Computed values

Task: estimate the DFT (PBEsol) result for trigonal TaSiC2 [P3m1, No. 156].
Answer: mean atomic volume 12.2 Å3/atom

Task: estimate the DFT (PBEsol) result for cubic TiF2 [Fm-3m, No. 225].
Answer: mean atomic volume 11.0 Å3/atom
As measured, it has a volume of 11.42 Å³/atom (diffraction).

Task: estimate the DFT (r2SCAN) result for hexagonal LaAuGe [P6_3mc, No. 186] (-0.75% equibiaxial strain in (0001)).
Answer: mean atomic volume 23.8 Å3/atom
In experiments on unstrained LaAuGe (P63mc), the volume is 23.45 Å³/atom (diffraction).

Q: What does PET-OMAD-S (machine-learned potential) give for cubic BN (at 4 GPa)?
A: The mean atomic volume is 5.8 Å3/atom.
When BN (F-43m) at ambient pressure is measured, the volume is 5.91 Å³/atom (diffraction).

Q: What does DFT-LDA give for body-centered cubic Nb?
A: The mean atomic volume is 17.4 Å3/atom.
In the lab, it shows a volume of 18.56 Å³/atom (diffraction).

Q: What does PBEsol+D3(BJ) give for alpha′-Ag3In (-1.5% equibiaxial strain in (001)) (remark: doubtful: the k-mesh, or the interpolation on it, may be too coarse)?
A: The mean atomic volume is 16.9 Å3/atom.
Measurements on unstrained Ag3In (Pm-3m) find a volume of 17.79 Å³/atom (diffraction).

Q: What does DFT-LDA give for rhombohedral NaInS2 [R-3m, No. 166]?
A: The mean atomic volume is 19.9 Å3/atom.
Experimentally, it has a volume of 20.76 Å³/atom (diffraction).

Task: estimate the PET-OMat-S (machine-learned potential) result for rhombohedral VNbCN [R3m, No. 160].
Answer: mean atomic volume 10.2 Å3/atom

Q: What does DFT (PBE) give for Al2BAs3 [I-4m2]?
A: The mean atomic volume is 20.2 Å3/atom.

Q: What does rev-vdW-DF2 give for trigonal Hf2ZrC3 [P-3m1, No. 164]?
A: The mean atomic volume is 12.6 Å3/atom.

Q: What does PET-OMAD-S (machine-learned potential) give for CdHgTe2 [P3m1]?
A: The mean atomic volume is 34.4 Å3/atom.

Q: What does DFT (PBEsol) give for cubic RuRhAgTi [F-43m, No. 216]?
A: The mean atomic volume is 14.6 Å3/atom.